DFT results

Formula, Space group, Case, Theory, Remark, Result, experiment
CeBa2NbO6, P4/mmm, -, SevenNet-l3i5 (machine-learned potential), -, frequency of the lowest Γ-point optical mode (negative values denote imaginary frequencies) -113.1 1/cm, -
TaSiC2, P3m1, +1.2% biaxial strain in the (0001) plane, AM05, -, D(E) averaged from about 0.4 eV below to about 0.4 eV above E_F 0.277 states/eV per atom, -
ordered CuS0.8Se0.2, R3m, -, PET-OMat-S (machine-learned potential), -, cell volume per atom 18 A^3/atom, -
α-Pt2Si, -, -, DFT (PBE), -, cell volume per atom 16 A^3/atom, volume = 15.49 Å³/atom (diffraction)
WTaFe2, Fm-3m, -, DFT (PBEsol), -, net magnetic moment μ 0.7 Bohr magnetons per atom, -
HfN, Fm-3m, keeping the TiN lattice, DFT (PBE), -, K_0 587 GPa, "unstrained HfN (rock salt, Fm-3m): bulk modulus = 306 GPa"
ferroelectric orthorhombic HfO2, -, ε_biax = +2% in the (001) plane, DFT (PBE), doubtful: the result may have an error that comes from the set-up or the analysis, electron effective mass m* 1.94 m_0, -
ordered PbS0.25Se0.5Te0.25, R3m, -, DFT (PBE), -, lattice parameter a 4.419 Å; c-axis lattice parameter 43.33 Å; crystallographic density D_x 7.795 g/cm3; average nearest-neighbor distance 3.096 Å; minimum distance from Se to its nearest neighbors 3.101 Å; longest Se bond length in the first coordination shell 3.121 Å, -